Computed values

| Formula | Symmetry | Case | Functional | Remark | Result | experiment |
|---|---|---|---|---|---|---|
| Zr2RuPt3Si4 | P-4m2, #115 | - | r²SCAN+rVV10 | - | density of states N(E) averaged over approximately E_F ± 0.2 eV 0.325 states/eV per atom | - |
| CaO2 | C2/c, #15 | - | evGW0@r²SCAN | - | calculated band gap 7.00 eV | - |
| Ga6Al2As5Sb3 | R3m, #160 | - | DFT-PBEsol | - | calculated band gap 0.00 eV | - |
| TlPbGeO3F | P-6m2, #187 | at 10 GPa | DFT-r2SCAN | - | V/N 17.1 A^3/atom | - |
| NiAs-type BaO | P6_3/mmc, #194 | -1% biaxial strain in the (10-10) plane | r²SCAN+D4 | doubtful | orientationally averaged effective hole mass (harmonic average) 0.981 m0 | - |
| C8H32N4O16P4 | I-4 | - | rVV10 | without LO-TO splitting | ω_max(Γ) 3248 1/cm | - |
| MgZr4InC2 | P-6m2 | - | PET-OMat-S (machine-learned potential) | - | ΔH_f -0.62 eV atom⁻¹ | - |
| IrInF6 | R-3m, #166 | - | HISS | - | V/N 20.4 A^3/atom | - |
| cubic Laves phase NbCo2 | - | - | DFT-PBEsol | - | V/N 12.2 A^3/atom | volume = 12.95 Å³/atom (diffraction) |
| BaTeF6 | C2, #5 | - | DFT-PBEsol | doubtful | average nearest-neighbour interatomic distance 2.124 angstrom; ⟨d⟩ from the Te site to its 4 NNs 1.975 angstrom | - |
| L12 Pt3Ge | - | - | DFT-r2SCAN | - | elastic constant C44 59.44 GPa; ν (Hill average) 0.393; longitudinal sound velocity v_l (polycrystalline) 4.082 km s⁻¹; v_t (polycrystal) 1.712 km s⁻¹; Debye temperature derived from elastic moduli 232.6 K | - |
| BS | P-3m1, #164 | - | HSE06+D3 | - | elastic constant C33 25.19 GPa; elastic constant C44 3.01 GPa; ν (Hill average) 0.208 | - |
| TlYbBr3 | Pm-3m, #221 | - | WC | - | bulk elastic modulus 22 GPa | - |
| TaCo3Si5 | Imm2, #44 | - | DFT (LDA) | - | calculated band gap 0.00 eV | - |
| C8H4Br2O2 | C2/c, #15 | - | r²SCAN+D3(BJ) | - | V/N 12.9 A^3/atom | volume = 13.29 Å³/atom (200 K, diffraction) |
| C26H10N4 | P-1, #2 | at 6 GPa | rVV10 | doubtful: the cell isn't fully relaxed; without LO-TO splitting | ω_max(Γ) 3179 1/cm | - |
| Zr2B3 | Cmcm, #63 | +2% uniaxial strain along [001] | DFT-HSE06 | - | density of states N(E) averaged over approximately E_F ± 0.2 eV 0.246 states/eV per atom; strain energy E_s 6.795 meV atom⁻¹; longitudinal stress in uniaxial tension (+) or compression (−) 9.544 GPa | - |
| MgIn2S3 | P-3m1, #164 | - | DFT (LDA) | - | density of states N(E) averaged over approximately E_F ± 0.2 eV 0.370 states/eV per atom | - |
| Mo2SSe2Te | P3m1, #156 | +2% biaxial strain in the (0001) plane | r²SCAN+rVV10 | - | strain energy E_s 10.51 meV atom⁻¹; average in-plane stress (σ_xx + σ_yy)/2 (tensile > 0) 4.047 GPa | - |
| Hf5Ru3 | P4/mmm | - | DFT-HSE06 | - | ΔH_f -0.69 eV atom⁻¹ | - |
| Mg2CuInS4 | I-42m, #121 | - | MACE-MPA-0 (machine-learned potential) | - | ΔH_f -0.95 eV atom⁻¹ | - |
| Ba3SiSe | Imma, #74 | - | DFT-r2SCAN | - | bulk elastic modulus 25 GPa | - |
| Nb2SSeTe2 | P3m1 | P3m1 order with 8% unlike pairs | DFT (LDA) | - | density of states N(E) averaged over approximately E_F ± 0.4 eV 0.716 states/eV per atom | - |
| NiO | Pca2_1, #29 | on the lattice of SnO | rev-vdW-DF2 | - | density of states N(E) averaged over approximately E_F ± 0.4 eV 0.997 states/eV per atom | - |
| Sn2Pb7Si | Cm, #8 | - | DFT-PBEsol | - | ΔH_f 0.30 eV atom⁻¹ | - |
| In3GaPAs3 | Cm | - | DFT-r2SCAN | - | unit-cell edge length a 13.95 angstrom; unit-cell edge length b 4.204 angstrom; c-axis length 7.284 angstrom; mass per unit volume 5.287 g cm⁻³; average nearest-neighbour interatomic distance 2.517 angstrom; angle β between the conventional lattice vectors a and c 99.84 ° | - |
| Ba4Hf3TiO11 | P4mm | - | MACE-MPA-0 (machine-learned potential) | - | ΔH_f -3.30 eV atom⁻¹ | - |
| Sn2PtS3Se3 | P3m1 | at 1.5 GPa | HSE06+D3 | - | volume change -5.471 % | - |
| BaBiSbO6 | P312, #149 | - | DFT-PBEsol | - | modulus of rigidity (Hill average) 35.23 GPa; Young's modulus (Voigt–Reuss–Hill average) 92.68 GPa; elastic constant C11 177.2 GPa; elastic constant C12 92.45 GPa; elastic constant C13 47.52 GPa | - |
| LaAgTiO4 | P4/nmm, #129 | at 12 GPa | DFT-HSE06 | - | calculated band gap 3.38 eV | - |
| Sr2Y2O2S3 | C2/m, #12 | - | EV93 | doubtful | orientationally averaged effective hole mass (harmonic average) 0.887 m0 | - |
| AuBiS2 | R-3m, #166 | on the lattice of AgBiS2 | DFT-r2SCAN | - | average nearest-neighbour interatomic distance 2.787 angstrom; ⟨d⟩ from the Au site to its 6 NNs 2.760 angstrom | - |